Simulation summary

Co2B (dicobalt boride) (P63/mmc, No. 194) by HSE06 hybrid DFT => density of states within about 0.2 eV of the Fermi level 0.172 states/eV per atom, spin polarisation near the Fermi level 10.72 %, largest spin moment on one atom 1.646 μB [experiment: Co2B (I4/mcm): ordered moment = 0.764 μB (for Co, saturation magnetization)]
ordered TiSi0.5Ge0.5 (C2/m, No. 12), +1% (100) biaxial strain, out-of-plane dimension fixed by DFT (PBEsol) => density of states within about 0.2 eV of the Fermi level 0.549 states/eV per atom, energy relative to the unstrained cell 2.363 meV/atom, mean in-plane stress, positive in tension 2.628 GPa
Ir2Pd3RuSi3 (Amm2, No. 38) by r2SCAN meta-GGA => density of states within about 0.2 eV of the Fermi level 0.511 states/eV per atom, shear modulus (Hill average) 66.80 GPa, Young's modulus (Hill average) 182.2 GPa, Poisson's ratio (Hill average) 0.363, longitudinal speed of sound in a polycrystal 5.170 km/s, transverse speed of sound in a polycrystal 2.395 km/s
Ti4Mg2CN (P-3m1, No. 164), -3% strain along [0001], no Poisson relaxation by WC => density of states within about 0.2 eV of the Fermi level 0.705 states/eV per atom
Al2NiCo (Pmma, No. 51) by DFT-LDA => density of states within about 0.2 eV of the Fermi level 0.556 states/eV per atom
FeMnYGe2 (I-4m2, No. 119), ε_biax = +0.75% in the (001) plane by HISS => density of states within about 0.2 eV of the Fermi level 0.324 states/eV per atom, spin polarisation near the Fermi level -23.32 %, largest spin moment on one atom 3.783 μB
In2Ge5 (R-3m, No. 166) by DFT (PBEsol) (remark: doubtful) => density of states within about 0.2 eV of the Fermi level 0.413 states/eV per atom
InOsHf2 (P4/mmm, No. 123), lattice fixed to that of Hf2FeIn by DFT-LDA => density of states within about 0.2 eV of the Fermi level 0.683 states/eV per atom
L21 Ni2MnSb, -1% strain applied along the [001] axis by DFT-LDA => density of states within about 0.2 eV of the Fermi level 0.551 states/eV per atom, mean Fermi velocity 4.425 10⁵ m/s, spin polarisation near the Fermi level -12.09 %, largest spin moment on one atom 3.772 μB
Mn4N (Pm-3m), -1.5% biaxial strain in the (110) plane by DFT (PBEsol) (remark: doubtful) => density of states within about 0.2 eV of the Fermi level 0.920 states/eV per atom, spin polarisation near the Fermi level 59.30 %, largest spin moment on one atom 2.956 μB, magnetocrystalline anisotropy (positive for an easy axis) 0.014 meV/atom, magnetocrystalline anisotropy per volume (positive for an easy axis) 0.225 MJ/m³, orbital moment of the most magnetic element 0.020 μB [experiment: Mn4N (Pm-3m): magnetic anisotropy constant = 0.1 MJ/m³ (298 K, uniaxial perpendicular Ku, film on SrTiO3(001), shape anisotropy corrected, magnetic torque); unstrained Mn4N (perovskite type, Pm-3m): ordered moment = 3.85 μB (for Mn, Mn(e) site, antiparallel to Mn(f))]
Rh2YP2 (P4/nmm, No. 129), +2% strain along [001], no Poisson relaxation by DFT (PBEsol) => density of states within about 0.2 eV of the Fermi level 0.488 states/eV per atom, energy relative to the unstrained cell 4.737 meV/atom, uniaxial stress, positive in tension 5.085 GPa
Fe2Lu2O3Se2 (I4/mmm, No. 139) by r2SCAN meta-GGA => density of states within about 0.2 eV of the Fermi level 0.236 states/eV per atom, spin polarisation near the Fermi level -99.25 %, largest spin moment on one atom 3.225 μB
PuSi (Fm-3m) by PBEsol+SOC (remark: not the ground state) => density of states within about 0.2 eV of the Fermi level 3.311 states/eV per atom, largest spin moment on one atom 4.192 μB, largest orbital moment on one atom, in size 3.122 μB, energy relative to the Pnma structure 380.6 meV/atom
Al3Rh2 (P-3m1, No. 164) by TPSS => density of states within about 0.2 eV of the Fermi level 0.569 states/eV per atom
Ru3Mo2 (P3m1, No. 156), under 8 GPa pressure by DFT-LDA => density of states within about 0.2 eV of the Fermi level 0.898 states/eV per atom
AuHf3N (Pm-3m, No. 221), +2% (110) biaxial strain, out-of-plane dimension fixed by OFR2 => density of states within about 0.2 eV of the Fermi level 0.535 states/eV per atom, energy relative to the unstrained cell 16.34 meV/atom, mean in-plane stress, positive in tension 7.884 GPa
Co5Zr (F-43m, No. 216) by DFT-LDA => density of states within about 0.2 eV of the Fermi level 1.398 states/eV per atom, spin polarisation near the Fermi level -67.99 %, largest spin moment on one atom 1.632 μB
Ta3Al (Immm, No. 71) by DFT-LDA => density of states within about 0.2 eV of the Fermi level 0.912 states/eV per atom, mean Fermi velocity 3.269 10⁵ m/s
NiAs-type chromium(II) sulfide, lattice fixed to that of TiS by r2SCAN+SOC => density of states within about 0.2 eV of the Fermi level 0.533 states/eV per atom, largest spin moment on one atom 3.498 μB, largest orbital moment on one atom, in size 0.013 μB [experiment: unstrained CrS (C2/c): ordered moment = 3.4 μB (for Cr, 77 K)]
luzonite Cu3AsS4, under 1.5 GPa pressure by revTPSS => density of states within about 0.2 eV of the Fermi level 0.073 states/eV per atom
Nb2VNi (Ama2), -0.8% uniaxial strain along [010] by HSEsol+SOC => density of states within about 0.2 eV of the Fermi level 0.706 states/eV per atom
SbNiF6 (R-3, No. 148), under 6 GPa pressure by r2SCAN meta-GGA => density of states within about 0.2 eV of the Fermi level 0.251 states/eV per atom, spin polarisation near the Fermi level -80.05 %, largest spin moment on one atom 1.662 μB
NiCoNa2O4 (C2/m, No. 12) by DFT (PBEsol) => density of states within about 0.2 eV of the Fermi level 0.356 states/eV per atom, spin polarisation near the Fermi level 98.81 %, largest spin moment on one atom 0.813 μB
gupeiite (triiron silicide) by r2SCAN+SOC => density of states within about 0.2 eV of the Fermi level 0.743 states/eV per atom, largest spin moment on one atom 2.609 μB, largest orbital moment on one atom, in size 0.049 μB [experiment: ordered moment = 2.15 μB (Cu2MnAl type, for Fe, Fe II site)]
NbS (niobium monosulfide) (P-6m2, No. 187), +1.5% strain applied along the [1-100] axis by DFT (PBEsol) => density of states within about 0.2 eV of the Fermi level 0.600 states/eV per atom, mean Fermi velocity 5.784 10⁵ m/s, energy relative to the unstrained cell 2.558 meV/atom, uniaxial stress, positive in tension 3.464 GPa
V5Cr3 (P4/mmm), -1% uniaxial strain along [110] by DFT (PBEsol) => density of states within about 0.2 eV of the Fermi level 1.124 states/eV per atom, energy relative to the unstrained cell 0.327 meV/atom, uniaxial stress, positive in tension -0.724 GPa
AlZn4Rh5 (P4/mmm, No. 123) by HSE06 hybrid DFT => density of states within about 0.2 eV of the Fermi level 0.300 states/eV per atom
CoCr (P-6m2, No. 187) by MS2 => density of states within about 0.2 eV of the Fermi level 1.198 states/eV per atom, mean Fermi velocity 3.099 10⁵ m/s
In2B2As3Sb (Fmm2), at 0.5 GPa by DFT (PBEsol) => density of states within about 0.2 eV of the Fermi level 0.101 states/eV per atom
Ca2In (Cmcm), at 1.5 GPa by r2SCAN+D3(BJ) (remark: doubtful) => density of states within about 0.2 eV of the Fermi level 0.652 states/eV per atom
ZrScP2 (R-3m, No. 166), -1.2% strain applied along the [0001] axis by DFT (PBEsol) => density of states within about 0.2 eV of the Fermi level 0.376 states/eV per atom, mean Fermi velocity 6.258 10⁵ m/s, energy relative to the unstrained cell 1.083 meV/atom, uniaxial stress, positive in tension -1.550 GPa
Cu4Ru2NbTa (Pmm2, No. 25) by r2SCAN meta-GGA => density of states within about 0.2 eV of the Fermi level 0.646 states/eV per atom